First-principles data

Within r2SCAN+U, TiV2O7 (C2) is found to have a heat of formation of -2.54 eV atom⁻¹.
Within PBEsol with the gap of HSE06, with independent particles, HfZrOsPdSb2 (R3m) (gap: HSE06, wavelength: 365, period: 100, width: 30, height: 150) is found to have a film RI at 365 nm of 4.25 and a 365 nm k value of the film of 2.92.
Na4GaVO4 (R-3m) was studied in r2SCAN+U, where its net spin moment equals 0.02 μB/atom.
Within r2SCAN+rVV10, In2MoN4 (Fd-3m) is found to have a calculated density of 7.12 g/cm^3, an energy relative to competing phases of 153 meV per atom and a cohesive energy per atom of 4.50 eV atom⁻¹.
MnCo2Ga3 (P4/mmm) was studied in r2SCAN, where its plasma frequency anisotropy ωp,mid/ωp,max along the principal axes equals 1, its solar absorptivity of a planar surface equals 46 %, its visible light transmission (VLT) at 10 nm film thickness equals 29 %, its LSPR quality factor −ε′/ε″ (λ = 633 nm) equals 0.00, its reflectance at 633 nm equals 50 % and its 633 nm reflectivity contrast between light polarizations equals 3 points.
γ-PtBi2 was studied in r2SCAN+D4, where its elastic shear modulus equals 20 GPa and its modulus of elasticity equals 54 GPa.
Within r2SCAN+rVV10, GaN (P4/nmm) is found to have an energy separation to the next conduction band at the CBM of 0.48 eV, a minimum VB1–VB2 splitting over states near the VBM of 0.81 eV, a hole effective mass in the lightest direction of 0.87 m₀, a maximum eigenvalue of the hole effective-mass tensor of 1.44 m₀, an energy separation between the VBM and the opposite-spin valence band edge of 0.00 eV and an energy separation between the highest and second-highest valence bands at the VBM k-point of 1.02 eV. As measured, GaN (hexagonal, P63mc) has a hole mass of 0.6 m_e (298 K).
Within Boltzmann equation in the hybrid HSE06, SrBiScHfO6 (Pc) (temperature: 300) is found to have a direction-averaged lattice thermal conductivity κ_lat at 300 K from the HSE06 phonon BTE of 1.81 W/(m·K), a lowest directional lattice thermal conductivity at 300 K from the Boltzmann transport equation with HSE06 of 1.62 W/(m·K), a lattice thermal conductivity anisotropy ratio κ_max/κ_min at 300 K (BTE, HSE06) of 1.27, a HSE06 average phonon linewidth-to-frequency ratio at 300 K of 4.6 % and a relative coherence contribution to the lattice thermal conductivity at 300 K (BTE, HSE06) of 30.42 %.
pseudobrookite Sc2TiO5 (temperature: 300, carriers: holes, doping: 19) was studied in r2SCAN, where its calculated Eg of the input bands equals 3.62 eV.
Within r2SCAN, a (11-26)-oriented ZnBe4Se5 surface (R3m) (remark: may be polar) is found to have a surface energy γ of 0.61 J/m2.
Within HSE06, harmonic, Ta2Ru4ZnSn (R-3m) is found to have an average vibrational frequency of Sn (HSE06) of 181 1/cm.
CsRb2TlNd4Te8 (C2/m) was studied in HSE06 (remark: 4f levels left out), where its calculated band gap equals 1.92 eV.
CrCd3Al28Sb32 (P-43m) was studied in r2SCAN+rVV10, Reuss's bound at 300 K, where its bulk modulus (Reuss bound) at 300 K calculated with r²SCAN equals 54.0 GPa.
Within HSE06, CaHf4TiCo4PtSb6 (P3m1) is found to have a calculated band gap of 0.23 eV.
Within r2SCAN, KAu5Ga8 (P-3m1) is found to have a calculated band gap of 0.00 eV.
Within r2SCAN, Tl2AgGa3Al4S12 (P21) is found to have a K0 of 30 GPa.
cubic perovskite SrMnO3 was studied in r2SCAN+U with independent particles and r2SCAN+U's gap, where its spread in the absorption edge across light polarizations equals 0.00 eV, its independent-particle electronic dielectric constant equals 8.76, its linear absorption coefficient at a wavelength of 589 nm equals 31.60 per μm and its theoretical maximum solar cell efficiency for a film 50 nm thick equals 14.7 %. Experimentally, SrMnO3 (Pm-3m) has an electronic permittivity of 7.6 (cubic perovskite, ceramic, 300 K, infrared reflectivity above the phonon frequencies).
Within r2SCAN+U, Ba10HgPtV6O24 (P3m1) is found to have a heat of formation of -2.84 eV atom⁻¹.
ZnGaAsS (R3m) was studied in r2SCAN, where its calculated density equals 4.73 g/cm^3, its energy relative to competing phases equals 40 meV per atom and its cohesive energy per atom equals 3.21 eV atom⁻¹.
Within HSE06, Cd2GeSiP4 (I-4) is found to have a heat of formation of -0.22 eV atom⁻¹.
The (10-12) surface of TiMoN2 (P63/mmc) was studied in r2SCAN, where its work function equals 4.18 eV.
Within r2SCAN, ZnTi3N2 (P6_3/mmc) is found to have a r2SCAN resistivity of a square wire of width 8 nm at 300 K, including any spin-orbit correction of 75.6 μΩ cm, a Drude momentum relaxation time of electrons at 300 K in r2SCAN, with any spin-orbit coupling correction included of 14.6 fs, a r2SCAN Ziman electron-phonon resistivity at 77 K, SOC-corrected where applicable of 5.59 μΩ cm, a ħω_p (r2SCAN, incl. any SOC correction) of 2.59 eV, a d ln ρe-ph/dT at T = 300 K (r2SCAN, SOC-corrected where applicable) of 0.418 % per K and a ρ_max/ρ_min over crystal directions of 1.16.
NiTaO4 (I41md) was studied in Boltzmann equation in r2SCAN+U, where its mean relative phonon linewidth at 300 K (r2SCAN+U) equals 1.8 %.
realgar (As4S4) (P21/c) was studied in r2SCAN+rVV10, where its V/N equals 25.0 Å³/atom. Measurements on it find a volume of 24.90 Å³/atom (296 K, diffraction).
Within DD-RSH-CAM with spin-orbit coupling, LiBe2GaSe4 (Pmn2_1) is found to have a calculated band gap of 3.81 eV.
Within r2SCAN, RuIr2 (Pnma) is found to have a reflectance at a wavelength of 58.4 nm from time-dependent density functional theory of 34.8 %, a reflectance at a wavelength of 30.4 nm from time-dependent density functional theory of 2.38 %, an inverse absorption coefficient α⁻¹ at 58.4 nm from time-dependent density functional theory of 3.3 nm and an inverse absorption coefficient α⁻¹ at 30.4 nm from time-dependent density functional theory of 15.1 nm.
Within HSE06, Hf3ZrO8 (P1) is found to have a calculated band gap of 5.50 eV.
LiBa4Ir3N6 (Im-3m) was studied in r2SCAN, where its V/N equals 20.2 Å³/atom.
LaBeSbO5 (C2/c) was studied in DD-r2SCANH with spin-orbit coupling, where its calculated band gap equals 6.32 eV.
Ba3SrGa4Al2O12Te (Cm) (temperature: 300) was studied in Boltzmann equation in PET-MAD, on a structure that the potential relaxed and DFT didn't, where its off-diagonal share of the lattice thermal conductivity at 300 K in an MLIP-based BTE calculation equals 30.01 %, its fractional four-phonon scattering rate Γ4/Γ_tot of heat-carrying phonons at 300 K from the Boltzmann transport equation (BTE) using an ML interatomic potential equals 13.7 %, its Λ at κ_cum/κL = 0.5 (MLP-based phonon BTE, 300 K) equals 8.9 nm, its a-axis lattice thermal conductivity at 300 K (BTE, machine-learned potential) equals 1.20 W/(m·K), its lattice thermal conductivity along the b axis at 300 K from the Boltzmann transport equation with a machine-learning potential equals 1.00 W/(m·K) and its lattice thermal conductivity κL in the c direction at 300 K from the phonon BTE with a machine learning interatomic potential equals 1.01 W/(m·K).
Within r2SCAN, a (20-21)-oriented hcp Al surface (P6_3/mmc) is found to have a surface energy γ of 0.93 J/m2. In the lab, Al (Fm-3m) shows a mean surface energy of 1.1 J/m² (300 K, approximate).
MgBe7Te8 (F-43m) was studied in r2SCAN+rVV10, where its V/N equals 23.8 Å³/atom.